Simulation summary

1. YScAlN3 (space group P3m1): DFT (PBEsol) calculated direct band gap 1.393 eV
2. cubic perovskite CsCaF3 (space group Pm-3m): PBEsol0 calculated direct band gap 9.936 eV
3. ZnAl2O4 spinel (space group Fd-3m), +2.4% uniaxial strain along [001], other dimensions held: PBEsol+D3 strain energy 4.856 meV/atom, σ_uniaxial (tensile > 0) 6.850 GPa
4. diamond cubic Sn, (110) biaxial strain, ε = +0.8%: DFT (PBEsol) density of electronic states g(E) within roughly 0.2 eV on either side of the Fermi level 0.076 states/eV per atom, isotropic shear modulus μ (Hill approximation) 21.79 GPa, modulus of elasticity (Hill average) 55.33 GPa, strain energy 0.824 meV/atom, mean biaxial stress (tension positive) 0.593 GPa, ν_VRH 0.270; vs measured: unstrained Sn (I41/amd): shear modulus 18.4 GPa (cast), Poisson's ratio 0.34 (298 K); unstrained Sn (β (tetragonal), I41/amd): Young's modulus 44 GPa
5. MgPb3Se4 (space group Pm-3m): PET-OMAD-S (machine-learned potential) (remark: doubtful: the cell and its end members may not have kept one structure) mixing energy relative to PbSe and MgSe in the Fm-3m structure 75.74 meV/atom
6. In2AlAs2Sb (space group I-4m2): DFT (r2SCAN) calculated direct band gap 0.449 eV
7. IrAgCu2 (space group I-4m2): MACE-MPA-0 (machine-learned potential) formation energy from the elements 0.3 eV atom⁻¹
8. rocksalt LaSe: MACE-MPA-0 (machine-learned potential) cell volume per atom 28 A^3/atom; vs measured: volume 27.65 Å³/atom (diffraction)
9. layered LiCoO2 (space group R-3m), under 15 GPa pressure: DFT (PBE) (remark: doubtful) orientationally averaged effective hole mass (harmonic average) 3.229 mₑ
10. LaB6 (space group Pm-3m), (001) biaxial strain, ε = -1.6%: DFT (PBE) calculated band gap 0.0 eV
11. BaCu2S2 (space group I4/mmm), +2% biaxial strain in the (001) plane: PET-OMat-S+D3(BJ) (machine-learned potential) cell volume per atom 19 A^3/atom; vs measured: unstrained BaCu2S2 (Pnma): volume 19.67 Å³/atom (diffraction)
12. ordered In0.5Ga0.5N (space group P3m1), (0001) biaxial strain, ε = +1.2%: DFT (PBE) electron effective mass 0.06 mₑ